{"formula": "Na2TlPO4", "sg": "#121", "xc": "MACE-MPA-0 (machine-learned potential)", "volume [Å^3/atom]": 15.2}
{"formula": "HfNb3C2N2", "sg": "#156", "xc": "MACE-MPA-0 (machine-learned potential)", "remark": "without LO-TO splitting", "top zone-centre optical mode [cm-1]": 452}
{"formula": "SrPd2Al3", "sg": "P6/mmm", "xc": "r2SCAN meta-GGA", "lowest zone-center optical phonon frequency (negative if imaginary) [cm-1]": 98.49}
{"formula": "AuNiO2", "sg": "R-3m", "xc": "DFT (PBEsol)", "DOS near EF (about ±0.2 eV) [states/eV per atom]": 0.535, "mean Fermi velocity ⟨vF⟩ [10⁵ m/s]": 2.830, "spin polarisation in the vicinity of the Fermi level [%]": 61.91, "highest spin moment of any atom [Bohr magnetons]": 0.704}
{"formula": "Ga2Te5", "sg": "#87", "xc": "DFT-LDA", "calculated energy gap [eV]": 0.64, "measured": "Ga2Te5 (I4/m): smallest direct gap = 1.36 eV (film, optical absorption corrected for scattering)"}
{"formula": "ZnSnAs2", "sg": "#160", "xc": "PET-OMat-S (machine-learned potential)", "lattice thermal conductivity at 300 K, averaged over x, y and z [W/m·K]": 9.454, "lattice thermal conductivity κ⊥ (normal to c) at 300 K [W/m·K]": 11.28, "c-axis lattice thermal conductivity at 300 K [W/m·K]": 5.812, "isotropic average of the lattice thermal conductivity tensor at 300 K in the absence of isotopic disorder [W/m·K]": 9.684, "measured": "ZnSnAs2 (I-42d): thermal conductivity = 5.6 W/(m K) (polycrystal, 300 K, flash thermal diffusivity), thermal conductivity = 7.4 W/(m K) (298 K); ZnSnAs2 (chalcopyrite, I-42d): thermal conductivity = 15 W/(m K) (300 K)"}
{"formula": "ZrPdNiAl", "sg": "#216", "xc": "mBEEF", "DOS near EF (about ±0.2 eV) [states/eV per atom]": 0.698, "mean Fermi velocity ⟨vF⟩ [10⁵ m/s]": 3.988}
{"formula": "Cs2TlTaSe4", "sg": "#121", "xc": "HSE06 hybrid DFT", "volumetric mass density [g/cm³]": 5.198, "mean NN distance [Å]": 2.808, "lattice parameter along the a axis [Å]": 8.777, "length of lattice vector c [Å]": 8.022, "average distance from Cs to its 4 nearest neighbors [Å]": 3.627}
{"formula": "InBPSb", "sg": "#160", "case": "-1.5% uniaxial strain parallel to [0001]", "xc": "MACE-MPA-0+D3(BJ) (machine-learned potential)", "E(ε) − E(0) [meV per atom]": 1.892, "uniaxial normal stress (compression negative) [GPa]": -1.862}
{"formula": "BeCd3TeS3", "sg": "#160", "xc": "DFT (PBEsol)", "remark": "doubtful", "mean electronic dielectric constant ε∞": 6.988, "long-wavelength index of refraction (isotropic average)": 2.643}
{"formula": "Hf2In", "sg": "P63/mmc", "xc": "DFT (PBEsol)", "formation energy from the elements [eV atom⁻¹]": -0.15}
{"formula": "ordered Mg0.5Hg0.5Te", "sg": "#31", "case": "at p = 1 GPa", "xc": "r2SCAN meta-GGA", "lowest zone-center optical phonon frequency (negative if imaginary) [cm-1]": 18.59}
{"formula": "L12 MnNi3", "sg": "#221", "xc": "RPA@PBEsol", "remark": "doubtful: it includes the strain energy of another functional's geometry", "formation energy from the elements [eV atom⁻¹]": -0.13}
{"formula": "La2PdIrIn4", "sg": "Amm2", "xc": "DFT-LDA", "remark": "doubtful: it includes the strain energy of another functional's geometry", "energy of mixing ΔE_mix (reference states: LaIrIn2 and LaPdIn2, both in space group Cmcm) [meV per atom]": 5.980}
{"formula": "Cu3TaS2Te2", "sg": "Cmm2", "case": "at 2 GPa", "xc": "r2SCAN meta-GGA", "calculated lowest direct band-gap energy E_dir [eV]": 1.749}
{"formula": "Cd3STeSe", "sg": "Cm", "xc": "DFT (PBEsol)", "average distance from Te to its 4 nearest neighbors [Å]": 2.770, "average distance from Se to its 4 nearest neighbors [Å]": 2.630}